Simulation summary

r2SCANh run on orthorhombic TlTaS3 in #62 finished: calculated min. direct gap = 1.24 eV [experiment: optical gap 0.78 eV (at an unstated temperature)]
MS2 run on cubic HoIr in #221 (remark: 4f moments left out) finished: net magnetization = 0.0 Bohr magnetons per atom
vdW-DF3-opt2 run on mullite-type Bi2Fe4O9 finished: a = 7.903 Å, unit-cell parameter b = 8.478 Å, cell length c = 6.033 Å [experiment: a = 7.975, b = 8.441, c = 6.004 Å (orthorhombic Pbam, 200 K, neutron powder diffraction, on the paper's own axes)]
r2SCAN run on CuAl2-type Zr2Ni finished: C33 = 160 GPa, C44 = 24.2 GPa, C66 = 4.9 GPa [experiment: C33 144.8 GPa (single crystal, 293 K), C44 23.99 GPa (single crystal, 293 K), C66 9.66 GPa (single crystal, 293 K)]
revPBE+D3 run on hP12-WB2 finished: bulk elastic modulus = 343 GPa [experiment: bulk modulus 349 GPa (powder, ultrasonic)]
LDA run on hcp Mg in P63/mmc finished: bulk elastic modulus = 40 GPa [experiment: bulk modulus 35 GPa (hcp, 298 K)]
MS2 run on monoclinic LaPO4 in #14 finished: isotropic modulus of rigidity = 51.3 GPa, isotropic modulus of elasticity E = 134 GPa, ν_iso = 0.303, C11 = 249 GPa, C12 = 74.9 GPa, C13 = 71.8 GPa [experiment: shear modulus 52 GPa (monazite), Young's modulus 133 GPa (monazite), Poisson's ratio 0.28 (monazite)]
revTPSS run on trigonal Pd3P2S8 in #164 finished: mean atomic volume = 24 A^3/atom [experiment: volume 22.54 Å³/atom (diffraction)]
r2SCAN run on SmScO3 in Pnma finished: bulk elastic modulus = 177 GPa
LAK run on α-Bi2Te3 finished: formation enthalpy = -0.2 eV/atom [experiment: formation enthalpy -77.4 kJ/mol (298 K)]
HSE06, changed by as much as spin-orbit coupling changes the semilocal one run on LiBaF3 in Pm-3m, on the r2SCAN structure finished: calculated VBM–CBM gap = 8.7 eV [experiment: optical gap 10.08 eV (single crystal, VUV absorption edge)]
HSEsol run on CdCr2S4 thiospinel finished: mean atomic volume = 19 A^3/atom [experiment: volume 19.05 Å³/atom (diffraction)]
RPA run on B1 AgCl, on the r2SCAN structure finished: bulk elastic modulus = 51 GPa [experiment: bulk modulus 44 GPa (adiabatic)]
rVV10 run on hexagonal Pd2Si finished: a = 6.568 Å, cell length c = 3.556 Å [experiment: a = 6.497 Å (Fe2P type (C22), Pd-rich limit)]
r2SCAN run on Fe3Al2Si4 in Cmcm finished: formation enthalpy = -0.3 eV/atom
HSE06 run on hcp Sc finished: isotropic modulus of rigidity = 41.2 GPa, isotropic modulus of elasticity E = 100 GPa, ν_iso = 0.219, C11 = 115 GPa, C12 = 46.4 GPa, C13 = 18.0 GPa [experiment: shear modulus 29.1 GPa (hexagonal), Young's modulus 75.2 GPa (298 K), Poisson's ratio 0.279 (hcp, α, 298 K), C11 99.3 GPa (hcp, single crystal, 298 K), C12 45.7 GPa (α, close-packed hexagonal, single crystal, 300 K), C13 29.4 GPa (295 K, measured values compiled by Hearmon)]